SCAN gives Pb2SSe2Sn(100) (space group Imm2, no. 44) (6.3 Å film) (remark: doubtful: it includes the strain energy of another functional's geometry) a surface energy of 0.54 J/m².
optB88-vdW predicts that HfSSe3Te2Zr2 (space group Cm, no. 8) (remark: doubtful: it includes the strain energy of another functional's geometry) has a ΔH_mix relative to Hf3SSe3Te2 (Cm) and Zr3SSe3Te2 (Cm) of -3.869 meV/atom.
PBEsol predicts that ordered Mg0.5Hg0.5S(010) (space group Pna21, no. 33) (8.1 Å film) has a computed minimum direct band gap of 2.030 eV.
LDA gives Au substituting for Pt in PtPdSn4 (space group P4/mmm) (1 in 4) a DOS within ~0.4 eV of EF of 0.407 states/eV per atom.
r²SCAN+SOC gives AlIrRuTi(110) (space group F-43m, no. 216) (12.8 Å film) an electron work function of 4.56 eV.
rVV10 predicts that a Pd_Bi center (site 2 of 2) in Bi2O4Sr (space group C2/m, no. 12) (1 in 8) has a total spin magnetic moment of the cell of 1 Bohr magnetons and a largest local magnetic moment (spin contribution) of 0.371 Bohr magnetons.
PBEsol gives CoNi3Pt2 (space group P3m1, no. 156) a volume per atom of 12.3 Å^3/atom.
PBEsol gives a Mo_Ta center (site 1 of 4) in C4SiTa4Ti3 (space group P3m1, no. 156) (1 in 16) a substitution energy of 0.33 eV.
PBEsol predicts that TiMoCo6 (space group Pmm2) has an a of 4.018 Å, a cell parameter along the b axis of 5.024 Å and a cell parameter along the c axis of 4.397 Å.
HSE06 predicts that the (11-20) surface of WTiSi2C4 (space group P3m1) (4.7 Å film) has a DOS within ~0.2 eV of EF of 0.102 states/eV per atom.
PBEsol gives AuC2Na (space group P4/mmm, no. 123) an a of 3.717 Å, a cell parameter along the c axis of 5.185 Å, a ρ of 5.655 g cm⁻³, an average distance from each atom to its closest neighbor of 1.791 Å and an average distance d_avg from Na to the 8 nearest atoms of 2.701 Å.
HSE06 gives a Fe_Ru center in Co3MoRu3W (space group P-6m2, no. 187) (1 in 9) a DOS within ~0.4 eV of EF of 0.451 states/eV per atom.
r²SCAN predicts that CaMgAl (space group P-62m) has an a of 7.872 Å, a cell parameter along the c axis of 4.317 Å, a ρ of 1.964 g cm⁻³, an average distance from each atom to its closest neighbor of 3.030 Å and a shortest nearest-neighbor distance of 2.897 Å.
r²SCANh predicts that fergusonite yttrium orthoniobate (space group C2/c, no. 15) has a computed maximum bandgap in the neighbourhood of the Fermi energy of 4.954 eV and a computed energy gap between occupied and unoccupied states of 4.954 eV. As measured, YNbO4 (C2/c) has an optical gap of 4.4 eV (at an unstated temperature, from Tauc plots of transmittance, on a single crystal).
r²SCAN predicts that the (001) surface of TaNi4P2 (space group P42/mnm) (7.0 Å film) has a surface energy of 2.15 J/m².
WC predicts that Cl4HNa5(100) (space group I4/mmm, no. 139) (7.8 Å film) has a CBM depth below vacuum of 1.43 eV.
PBEsol gives PdSb2Zr(100) (space group P4/nmm, no. 129) (8.5 Å film) a surface energy of 1.11 J/m².
SevenNet-0 (machine-learned potential) predicts that F6Mg2Sr (space group P-31m, no. 162) has an elastic stiffness c44 of 34.62 GPa, a highest Gamma-point phonon wavenumber of the calculated cell of 427.5 cm⁻¹, a Poisson's ratio (Voigt–Reuss–Hill average) of 0.305, a longitudinal sound velocity vl (polycrystalline) of 5.543 km s⁻¹, a transverse wave speed cT in a polycrystalline solid of 2.936 km s⁻¹ and a Debye temperature ΘD from the average sound velocity of 403.7 K.
r²SCAN predicts that Ge substituting for As in K2Ca2PAs (space group P4mm) (1 in 4) has a substitution energy of 2.67 eV.
HSE06 predicts that a neutral Sc_i center in CSc5Se4 (space group I4/m, no. 87) (30-atom cell) has a DOS within ~0.4 eV of EF of 0.363 states/eV per atom.
PBEsol gives a Mg_Zn center (next to 4 Nb and 8 Zn) in NbZn6Zr (space group P4/mmm, no. 123) (1 in 24) a substitution energy of 0.44 eV.
r²SCAN gives Cu3Pt5 (space group P1, no. 1) an a of 4.688 Å, a cell parameter along the b axis of 4.691 Å and a cell parameter along the c axis of 5.410 Å.
HSE06 gives a N_O center (3-fold site) in Br2CaH2O2Pb (space group Cm, no. 8) (1 in 8) (remark: doubtful: the result may have an error that comes from the set-up or the analysis) a largest local magnetic moment (spin contribution) of 0.237 Bohr magnetons.
LDA (VWN) predicts that S2Sc3Se(001) (space group Immm, no. 71) (22.2 Å film) (remark: doubtful: it includes the strain energy of another functional's geometry) has a surface energy of 1.44 J/m².